rock-salt LiBr (Fm-3m): theory against experiment

Electronic dielectric constant
- calculated, DFT (LDA): 3.692
- calculated, r2SCAN with independent particles and G0W0's gap, on the r2SCAN structure: 3
- calculated, r2SCAN, on the r2SCAN+rVV10 structure: 3.25
- calculated, r2SCAN, on the r2SCAN+D4 structure: 3.24
- calculated, B3LYP: 3.12
- calculated, DFT (r2SCAN): 3.216
- calculated, DFT-PBE: 3.414
- calculated, hybrid DFT (HSE06): 3.24
- calculated, r2SCAN+D3: 3.27
- calculated, BLYP: 3.23
- calculated, PBE+D3: 3.489
- calculated, PBE0: 3.23
- calculated, HSEsol: 3.33
- calculated, DFT-PBEsol: 3.565
- lab: 3.17
- lab: 3.2 (table mostly at 300 K)
- lab: 3.16 (293 K)
- lab: 3.19 (square of refractive index, labelled sodium D line)

C12
- calculated, DFT (LDA): 18.95 GPa
- calculated, PET-MAD-S 1.6 (machine-learned potential): 16.82 GPa
- calculated, PBE+D3: 17.7 GPa
- calculated, PET-OMAD-S (machine-learned potential): 17.79 GPa
- calculated, DFT-PBE: 17.49 GPa
- calculated, PBE0: 17.8 GPa
- calculated, BLYP: 18.5 GPa
- calculated, revPBE+D3: 16.3 GPa
- calculated, rev-vdW-DF2: 16.7 GPa
- calculated, hybrid DFT (HSE06): 17.9 GPa
- calculated, revPBE: 16.3 GPa
- calculated, RPBE: 16.7 GPa
- calculated, SCAN: 17.7 GPa
- calculated, r2SCANh: 17.7 GPa
- lab: 18.8 GPa (single crystal, 298 K)
- lab: 18.7 GPa (rocksalt)
- lab: 18.9 GPa (300 K)

Thermal expansion at 300 K
- calculated, DFT-PBEsol: 43.51 10⁻⁶/K
- calculated, PET-OMAD-S (machine-learned potential): 38.47 10⁻⁶/K
- calculated, DFT (LDA): 38.67 10⁻⁶/K
- lab: 49.8 10⁻⁶/K (300 K)
- lab: 49.5 10⁻⁶/K (rocksalt, 293 K)